Crystal; Symmetry; Case; experimental value; Method; Remark; Result
rhombohedral GaScN2; R-3m; with the lattice vectors of ScAlN2; -; PBEsol; -; calculated band gap 1.30 eV
orthorhombic Zr3HfO8; Immm; -; -; PBE; -; hole mass (harmonic mean over directions) 2.041 m_e
trigonal S; P3_121; under biaxial strain of +0.75% in the (0001) plane; -; r2SCAN+D4; -; calculated smallest direct gap 2.635 eV
hexagonal MoTa2N3; P-6m2; at p = 4 GPa; -; LDA; -; "lattice constant a 2.876 Å; lattice constant c 8.431 Å; density 13.74 g/cm³; mean distance to the nearest neighbour 2.171 Å; mean distance from the Mo site to its 6 nearest neighbours 2.164 Å"
rhombohedral Al2AsSb; R3m; under biaxial strain of +0.5% in the (0001) plane; -; PBEsol; -; strain normal to the (0001) plane -0.275 %
NbWMo2S8; P-6m2; at 0.5 GPa; -; r2SCAN+rVV10+SOC; -; volume 18.2 Å³ per atom
Ga2AlN3; P3m1; +1.6% uniaxial strain along [0001]; -; SevenNet-0 (machine-learned potential); -; volume 11.5 Å³ per atom
NdBO3; Pnma; at 3 GPa; NdBO3 (Pnma) at ambient pressure: volume = 11.73 Å³/atom (diffraction); PBEsol; -; volume 11.1 Å³ per atom
tetragonal AlCoAg2; P4/mmm; at p = 4 GPa; -; PET-OMAD-S (machine-learned potential); -; volume 13.8 Å³ per atom
orthorhombic Sn2Cu2AuAg3; Amm2; at p = 5 GPa; -; PBEsol; -; "lattice constant a 4.550 Å; lattice constant b 5.817 Å; lattice constant c 9.813 Å; density 11.32 g/cm³; mean distance to the nearest neighbour 2.752 Å; shortest distance from Ag to its first shell of neighbours 2.755 Å"
Sc2Sb2SeTe5; Pm; -; -; PBE+D3(BJ); -; "density 6.004 g/cm³; mean distance to the nearest neighbour 2.854 Å; lattice constant a 7.126 Å; lattice constant b 4.117 Å; lattice constant c 10.18 Å; β of the conventional cell 103.3 °"
wurtzite GaP; P63mc; -; GaP (F-43m): volume = 20.24 Å³/atom (diffraction); PBE; -; volume 20.8 Å³ per atom
tetragonal GeSc2Se2Te2; I-4m2; under biaxial strain of +1.5% in the (001) plane; -; PBEsol; -; "lattice constant a 5.682 Å; lattice constant c 11.40 Å; density 5.194 g/cm³; mean distance to the nearest neighbour 2.777 Å; shortest distance from Sc to its first shell of neighbours 2.720 Å; longest distance from Sc to its first shell of neighbours 2.844 Å"
monoclinic PtSnS2Te2; Cm; -; -; PBEsol; -; "lattice constant a 13.11 Å; lattice constant b 7.570 Å; lattice constant c 7.756 Å; density 6.762 g/cm³; mean distance to the nearest neighbour 2.531 Å; β of the conventional cell 126.1 °"
cubic Cr2CuS4; Fd-3m; relaxed from I41/amd; a = 9.81 Å (diffraction); PBE; -; "lattice constant a 9.856 Å; density 4.103 g/cm³; mean distance to the nearest neighbour 2.306 Å; shortest distance from Cu to another atom 2.274 Å"
rhombohedral Co3MnLi4O8; R-3m; -; -; optB88-vdW; doubtful: the average over energy may be far from the value at the Fermi level itself, and can even change the other way; spin polarisation near the Fermi level -76.83 %